First-principles data

With MACE-MPA-0 (machine-learned potential), we obtain for Ni$_{2}$HfSi$_{2}$ (I4/mmm, No. 139) (+2% uniaxial deformation along [001]) an energy difference ΔE with respect to the unstrained lattice of 2.595 meV per atom and an applied uniaxial stress (σ > 0 for tension) of 3.027 GPa. With r²SCAN, we obtain for WTiO$_{5}$ (Pm, No. 6) (at the lattice parameters of HfWO$_{5}$) an average nearest-neighbor distance of 1.863 Å and a mean distance d$_{avg}$ of the 6 nearest atoms from the Ti site of 2.101 Å. Calculations on ZnSnS$_{2}$ (R3m, No. 160) with GLLB-SC yield a directionally averaged hole effective mass (harmonic mean) of 0.730 m₀. With GGA-PBEsol, we obtain for NiPtTl$_{4}$H$_{4}$ (P4/mmm, No. 123) a formation energy from the elements of 0.16 eV/atom. Calculations on diindium pentatelluride (I4/m, No. 87) (+1.5% uniaxial deformation along [001]) with GGA-PBEsol yield a mean atomic volume of 33.5 A^3/atom. In experiments on unstrained In2Te5 (C2/c), the volume is 35.19 Å³/atom (diffraction). With revPBE, we obtain for Pt$_{2}$PdCoGe$_{2}$Si$_{2}$ (I4mm, No. 107) an electronic density of states near the Fermi level (within about 0.2 eV) of 0.228 states/eV per atom. With PBE+U, we obtain for Na3BiCo2O6 (C2/m) a formation energy from the elements of -1.61 eV/atom. With GGA-PBEsol, we obtain for Ga2ScAlO6 (P1) (+0.5% biaxial strain in the (100) plane) an energy difference ΔE with respect to the unstrained lattice of 0.365 meV per atom and a mean in-plane normal stress in the tension-positive convention of 1.036 GPa. With LAK, we obtain for VMg$_{7}$ (I4/mmm, No. 139) ((110) biaxial strain, ε = +1.2%) an electronic density of states near the Fermi level (within about 0.4 eV) of 0.443 states/eV per atom and a maximum spin magnetic moment on a single atom of 2.783 μ_B. Calculations on Fe$_{2}$LaSrO$_{6}$ (P4/mmm, No. 123) (AFM, alternating (001) planes) with GGA-PBEsol yield a maximum spin magnetic moment on a single atom of 2.623 μ_B. Calculations on 2H-niobium(IV) telluride with r2SCAN+rVV10 yield an electronic density of states near the Fermi level (within about 0.2 eV) of 0.991 states/eV per atom. Calculations on an atomically thin sheet of Bi$_{2}$CrS$_{2}$Te$_{2}$ with HSE yield a calculated bandgap of 0.00 eV. Calculations on NbSi$_{4}$C$_{5}$ (P3m1, No. 156) with PET-MAD-S 1.6 (machine-learned potential) yield a formation energy from the elements of -0.19 eV/atom. With r²SCAN, we obtain for cubic perovskite caesium calcium fluoride a Voigt–Reuss–Hill shear modulus of 31.30 GPa, a VRH Young's modulus of 79.11 GPa, an elastic stiffness c11 of 114.4 GPa, an elastic stiffness c12 of 26.42 GPa and an elastic stiffness c44 of 24.86 GPa. When it is measured, the shear modulus is 30.6 GPa (Voigt average of measured elastic constants), the C11 is 102 GPa, the C12 is 25.3 GPa and the C44 is 25.5 GPa. With GGA-PBEsol, we obtain for Al$_{2}$In$_{4}$P$_{5}$As (Pmm2, No. 25) a formation energy from the elements of -0.31 eV/atom. With PBE+D3(BJ), we obtain for CaK$_{2}$H$_{2}$Cl$_{2}$ (P4/mmm, No. 123) (remark: doubtful) a c-axis lattice parameter of 9.327 Å.